Calculated properties

MS-PBEl predicts that FeSi5 (#140) (-1% biaxial strain in the (001) plane) has a mean atomic volume of 13 Å3/atom.
r2SCAN meta-GGA gives Li14N6O3P2 (#147) (+2.4% biaxial strain in the (0001) plane) a mean atomic volume of 9 Å3/atom.
PET-OMat-S (machine-learned potential) gives Fe5In4Mn (#123) a mean atomic volume of 15 Å3/atom.
SevenNet-0+D3(BJ) (machine-learned potential) predicts that C5H8N4O4 (#9) (at 2 GPa) has a mean atomic volume of 8 Å3/atom. In experiments on C5H8N4O4 (Cc) at ambient pressure, the volume is 9.37 Å³/atom (100 K, diffraction).
MS0 gives CsCl-type AuTi (at 7.5 GPa) a mean atomic volume of 16 Å3/atom. When AuTi (Pm-3m) at ambient pressure is measured, the volume is 17.23 Å³/atom (diffraction).
PET-OMat-S (machine-learned potential) predicts that V3PdCu (I4mm) (+3% biaxial strain in the (001) plane) has a mean atomic volume of 14 Å3/atom.
r2SCAN meta-GGA gives BiO7SbTe2 (#15) a mean atomic volume of 16 Å3/atom.
sX-LDA predicts that Ba2O3Zn (#164) has a mean atomic volume of 16 Å3/atom. Measurements on Ba2O3Zn (C2/c) find a volume of 17.36 Å³/atom (diffraction).
HSE06+D3 gives C6H8P2 (P21/c) a mean atomic volume of 10 Å3/atom.
PET-OMat-S (machine-learned potential) gives TaNbCo2Si4 (P-4m2) a mean atomic volume of 13 Å3/atom.
optPBE-vdW gives Ba2Pd4AuP3 (P-4m2) a mean atomic volume of 21 Å3/atom.
PET-MAD-S 1.6+D3(BJ) (machine-learned potential) gives InO4V (#63) (at 15 GPa) a mean atomic volume of 11 Å3/atom. As measured, InO4V (Cmcm) at ambient pressure has a volume of 13.53 Å³/atom (diffraction).
HISS gives A15 Cr3Rh (#223) (+1% biaxial strain in the (001) plane) a mean atomic volume of 12 Å3/atom.
r2SCAN meta-GGA predicts that C6HfSi4Ta (#8) has a mean atomic volume of 12 Å3/atom.
HISS gives CrMo6V (#65) a mean atomic volume of 15 Å3/atom.
DFT (PBEsol) gives Co5Ge (#164) a mean atomic volume of 11 Å3/atom.
HSE06 hybrid DFT gives Br3H4NSn (#146) a mean atomic volume of 23 Å3/atom.
DFT (PBEsol) gives CaPtSi3 (#65) a mean atomic volume of 18 Å3/atom.
DFT (PBEsol) gives Ga4PS4Sb3 (#8) a mean atomic volume of 23 Å3/atom.
MACE-MPA-0 (machine-learned potential) gives Hf3NbO8 (#65) (+1% uniaxial strain along [001]) a mean atomic volume of 11 Å3/atom.
r2SCAN meta-GGA gives Sr2CrNbO6 (Fm-3m) (no spin) a mean atomic volume of 12 Å3/atom.
r2SCAN meta-GGA gives BaGeIrO6 (#149) a mean atomic volume of 15 Å3/atom.
GFN1-xTB (tight binding) gives Bi3SbSe2Te4 (Pm) a mean atomic volume of 29 Å3/atom.
r2SCAN+rVV10 gives Al2MnO6Ti (#146) (-0.5% biaxial strain in the (0001) plane) (remark: not the ground state) a mean atomic volume of 9 Å3/atom.